With r2SCAN meta-GGA, we obtain for RbLiCd3S4 (space group #8) a calculated Eg of 2.09 eV. Calculations on calcium boride (space group #221) with r2SCAN meta-GGA yield a density of 2.46 g/cm³, a decomposition energy ΔEd (compound minus competing phases) of -144 meV atom⁻¹, a cohesion energy of 6.08 eV atom⁻¹ and a density of states at the Fermi energy of 0.015 per eV per atom. In the lab, it shows a density of 2.49 g/cm³ (cubic). With r2SCAN+rVV10, we obtain for NaRhP (space group P4/nmm) a net magnetization of 0.00 μB per atom. With r2SCAN meta-GGA, we obtain for KHgAs (space group #194) a K0 of 30 GPa. Calculations on YOs2Si2 (space group #139) with r2SCAN+rVV10 yield a formation energy of -0.77 eV atom⁻¹. Calculations on Sm2Zn7 (space group #63) with DFT (PBE) yield a formation energy of -0.31 eV atom⁻¹. With r2SCAN meta-GGA, we obtain for Na2LiCuTe2 (space group #160) a formation energy of -0.77 eV atom⁻¹. Calculations on PtSbTe (space group P213) with r2SCAN meta-GGA yield a volume of 24.0 A^3/atom. With DD-RSH-CAM with spin-orbit coupling, we obtain for NaBaAs (space group P4/nmm) a calculated Eg of 1.05 eV. Calculations on dichromium pentafluoride (space group #12) with r2SCAN+U yield a volume of 14.4 A^3/atom. In the lab, Cr2F5 (C2/c) shows a volume of 12.87 Å³/atom (diffraction). Calculations on Li5MnN4 (space group #115) with r2SCAN meta-GGA yield a formation energy of -0.56 eV atom⁻¹. Calculations on RbCrCl3 (space group #140) with r2SCAN+U+rVV10 yield a density of 3.27 g/cm³, a decomposition energy ΔEd (compound minus competing phases) of -11 meV atom⁻¹ and a density of states at the Fermi energy of 0.03 per eV per atom. Calculations on Mg2VO3 (space group Imm2) (transition: Curie) with r2SCAN linear response yield a linear-response Curie–Weiss temperature ΘCW of -1114 K. With r2SCAN meta-GGA, we obtain for Tl3ScF6 (space group C2/m) (no spin) a density of 6.88 g/cm³ and a cohesion energy of 4.41 eV atom⁻¹. With DFT (PBE), we obtain for LuHfNbO6 (space group Pc) a volume of 12.2 A^3/atom. Calculations on Li5MgSnBi (space group #160) with DFT (PBE) yield a net magnetization of 0.00 μB per atom.